Crystal, Symmetry, Case, experiment, Method, Remark, Result
Ti3In3Al2, -, "thin (10-10)-oriented layer, ~13 Å thick, indexed on the ordered crystal's axes", -, r2SCAN, -, work function 3.94 eV
quadruple perovskite CaCu3Mn4O12, Im-3, "Re-on-Mn substitution, 1/8 substitution", -, HSE06, doubtful, calculated largest eigenvalue gap in the neighborhood of the Fermi level 0.280 eV; calculated energy gap between occupied and unoccupied states 0.000 eV; net magnetic moment of the simulation cell (spin only) 18 μ_B; maximum local spin moment 3.188 μ_B
Mg2Cd3S5, R3m, "neutral Mg vacancy (site 1 of 2), supercell of 30 atoms", -, r2SCAN, -, "avg. 1NN radial relaxation around the defect (+ outward, − inward) 0.077 Å; maximum change in position of a host atom 0.176 Å"
InGa3Al2P6, C2, "(100) surface, 5.9 Å thick film", -, HSE06, -, calculated electronic band gap 1.18 eV
Sr2Pd4Ge3Si, P-4m2, "neutral Ge vacancy (5-fold site), supercell of 30 atoms", -, SOGGA, -, "near-Fermi-level density of states (DOS, window half-width ≈ 0.4 eV) 0.465 states/eV per atom"
copper indium disulfide, Pnma, "(100) surface, 19.2 Å thick film", -, PET-OMAD-S (machine-learned potential), -, specific surface energy 0.37 J/m^2
Fe2Co2PtNi, P-3m1, "(10-10) surface, 7.0 Å thick film", -, r2SCAN, doubtful: it includes the strain energy of another functional's geometry, specific surface energy 2.34 J/m^2
Pb2SSe, P4/nmm, "(001) surface, 12.3 Å film", -, HSE03, -, EA 3.19 eV
Fe11Si5, Pm-3m, "Pb-on-Si substitution (site 3 of 3), 1/10 substitution", -, PBEsol, -, lattice parameter a 5.567 Å; avg. dopant–NN distance (8 neighbors) 2.524 Å; volumetric strain based on volume per atom 3.558 %
ScRhGe, P-62m, -, -, r2SCAN+SOC, -, "near-Fermi-level density of states (DOS, window half-width ≈ 0.4 eV) 0.399 states/eV per atom"
L12 titanium trialuminide, -, "(111) surface, 9.1 Å thick film", -, r2SCAN, -, specific surface energy 1.11 J/m^2
MgHfPt2Bi2, Fdd2, "neutral Pt-on-Mg antisite defect, 24-atom cell, μi = μi(pure element)", -, PBEsol, -, formation enthalpy 2.49 eV
HfPo, P6_3/mmc, "(11-20) surface, 7.4 Å thick film", -, PBEsol, -, "near-Fermi-level density of states (DOS, window half-width ≈ 0.4 eV) 0.607 states/eV per atom"
TiSn3S6Se2, P3m1, "neutral S vacancy (site 4 of 6), 36-atom cell, μi = μi(pure element)", -, LDA, doubtful: it includes the strain energy of another functional's geometry, formation enthalpy 1.38 eV
BaMg5Ga2, Immm, "(010) surface, 12.2 Å film", -, r2SCAN, -, average nearest-neighbour interatomic distance 2.868 Å; z_max − z_min of the slab's atomic positions 10.94 Å; minimum interatomic distance 2.717 Å
copper(II) metasilicate, Pmma, "Au-on-Cu substitution, 1/6 substitution", "undoped CuSiO3 (dehydrated dioptase, R-3): band gap 3.52 eV (powder, 300 K, UV-VIS reflectance)", HSE06, not the ground state; doubtful, calculated largest eigenvalue gap in the neighborhood of the Fermi level 2.392 eV
Zr6AgIn, Pm-3, -, -, HISS, -, "near-Fermi-level density of states (DOS, window half-width ≈ 0.4 eV) 0.630 states/eV per atom"
Ti3AuAl2, P4/mmm, "neutral Al-on-Au antisite defect, 24-atom cell, μi = μi(pure element)", -, r2SCAN, -, formation enthalpy -0.08 eV
MgLaPd2Ge2, -, "(10-10) film, about 8 Å thick (on the ordered crystal's own axes), with Pt for the outermost Pd", -, PBEsol, -, "near-Fermi-level density of states (DOS, window half-width ≈ 0.2 eV) 0.454 states/eV per atom"
ScTa2Al4, I4/mmm, "Hf-on-Sc substitution, 1/4 substitution", -, r2SCAN, -, lattice parameter a 6.737 Å; unit cell dimension c 5.408 Å; avg. dopant–NN distance (4 neighbors) 2.899 Å; volumetric strain based on volume per atom -0.649 %
Zn3Se2Te, P63mc, "(10-10) surface, 10.6 Å film", -, LDA, -, calculated electronic band gap 1.33 eV
α-zirconium chloronitride, -, "two-dimensional (2D) nanosheet, 1-layer-thick film", -, TM, -, EA 4.56 eV
InGa3Al2As6, C2, -, -, TASK, -, calculated electronic band gap 1.93 eV
Rb2B2Se7, P-1, "Al-on-B substitution, 1/8 substitution", -, r2SCAN, -, ΔE_sub -1.70 eV
W3Cr2, P4/mmm, "(001) surface, 7.6 Å film", -, HSEsol, doubtful: it includes the strain energy of another functional's geometry, specific surface energy 4.71 J/m^2
Ti3In, Pm-3m, -, -, vdW-DF3-opt2, doubtful: it includes the strain energy of another functional's geometry, ΔHf -0.14 eV per atom
PtSbAs, P2_13, -, -, LDA, doubtful: the gap is so narrow that the bands may be crossed or inverted, calculated electronic band gap 0.05 eV
Rb2UO4, I4/mmm, "(100) surface, 4.3 Å film", -, PBEsol, -, calculated minimum direct band gap 1.954 eV
KH4F5, I4_1/a, "Se-on-F substitution (3-fold site), 1/20 substitution", -, GW (G₀W₀@r2SCAN), -, calculated energy gap between occupied and unoccupied states 5.227 eV
SrRhCoAs2, I-4m2, "(100) surface, 7.8 Å film", -, PET-OMat-S (machine-learned potential), -, specific surface energy 0.76 J/m^2
HfPd3, R-3m, "(0001) surface, 11.5 Å thick film", -, TM, -, "near-Fermi-level density of states (DOS, window half-width ≈ 0.2 eV) 0.257 states/eV per atom"
Ru2NiAg, Cmmm, "Cu substituting for Ag, 1 in 9", -, r2SCAN, -, "near-Fermi-level density of states (DOS, window half-width ≈ 0.4 eV) 1.326 states/eV per atom"